Simulation summary

Q: What does BLYP give for InZr2 (I4/mmm)?
A: The average volume per atom is 23.9 Å^3/atom.

Task: estimate the PBEsol result for Cs2HOCl (P21/m) (keeping the Rb2HOCl lattice).
Answer: minimum optical phonon frequency ω_min at the Γ point (imaginary modes negative) 13.21 cm^-1, mean clamped-ion dielectric constant 2.991 and static refractive index n(0) averaged over directions 1.729

Task: estimate the HSE12s result for In4NAs2P (R3m).
Answer: calculated electronic band gap 0.00 eV

Task: estimate the PBEsol result for Pt2BaBAs (I4mm).
Answer: minimum optical phonon frequency ω_min at the Γ point (imaginary modes negative) -41.38 cm^-1

Task: estimate the BEEF-vdW result for Cd3Se2Te (I-4m2).
Answer: average volume per atom 32.7 Å^3/atom

Q: What does r2SCAN give for Ti3VC2Ge2 (P3m1)?
A: The DOS within ~0.2 eV of EF is 0.563 states/eV per atom.

Task: estimate the r2SCAN result for Ru2Pt3 (R-3m) (remark: without LO-TO splitting).
Answer: top zone-centre optical mode 269 cm^-1

Task: estimate the HSE06 result for Mn2LaGe2N (Cmmm).
Answer: heat of formation -0.51 eV atom⁻¹

Q: What does r2SCAN give for LaAg2Al3 (P6/mmm)?
A: The intrinsic resistivity at 300 K is 17.4 μΩ·cm.

Task: estimate the HSE12s result for ordered Ta0.5Nb0.5V2 (F-43m).
Answer: calculated electronic band gap 0.00 eV

Task: estimate the PBEsol result for Hg2Cd4S3TeSe2 (Cm) ((001) biaxial strain, ε∥ = -3.6%, ε⊥ = 0).
Answer: ΔE vs. the undeformed cell 28.09 meV/atom and average in-plane stress (tensile positive) -4.865 GPa

Task: estimate the mBJ result for LaGeN2F (Cmcm) (-2.4% uniaxial strain along [100], other dimensions held).
Answer: calculated Eg^dir 2.595 eV

Q: What does vdW-DF3-opt1 give for LaNiGe (P4/nmm)?
A: The DOS within ~0.2 eV of EF is 0.851 states/eV per atom.

Q: What does HSE06 give for Pt5Sn (C2/m)?
A: The DOS within ~0.4 eV of EF is 0.553 states/eV per atom.

Task: estimate the r2SCAN result for CaGe2Ir2 (I4/mmm).
Answer: heat of formation -0.52 eV atom⁻¹

Task: estimate the PET-OMat-S (machine-learned potential) result for SnIn3Ag2 (Fmm2).
Answer: G_VRH 15.69 GPa, VRH-averaged elastic modulus E 42.93 GPa, highest Γ-point phonon frequency of the simulation cell 148.2 cm^-1, energy relative to the composition-weighted average of AgIn2 and AgSn2 in their I4/mcm forms -17.04 meV/atom, isotropic Poisson ratio (VRH) 0.368 and longitudinal acoustic velocity (polycrystalline average) 3.073 km/s

Task: estimate the HSE06 result for zinc-blende SiGe (F-43m) (+2.4% uniaxial strain along [001]).
Answer: minimum optical phonon frequency ω_min at the Γ point (imaginary modes negative) 416.4 cm^-1

Task: estimate the PBEsol result for Al2NP (Pmn21) ((001) biaxial strain, ε∥ = +2%, ε⊥ = 0).
Answer: ΔE vs. the undeformed cell 11.19 meV/atom and average in-plane stress (tensile positive) 5.971 GPa

Task: estimate the PBEsol result for Ga2Au2MgSr (P-3m1).
Answer: K0 70 GPa

Task: estimate the PET-OMat-S (machine-learned potential) result for Ti3HfCu2 (P4/mmm).
Answer: K0 113 GPa

Task: estimate the HSE06 result for SnZnSc2O6 (R3).
Answer: calculated Eg^dir 4.867 eV

Q: What does r2SCAN give for Cd2OS (P3m1) (at 2 GPa)?
A: The average volume per atom is 20.0 Å^3/atom.

Q: What does PBEsol give for GaNbO4 (F-43m)?
A: The average volume per atom is 25.0 Å^3/atom.
When GaNbO4 (C2) is measured, the volume is 12.59 Å³/atom (diffraction).

Q: What does r2SCANh give for FeLiF4 (Cmmm) (uniaxial [100] strain of +0.8%)?
A: The average volume per atom is 10.8 Å^3/atom.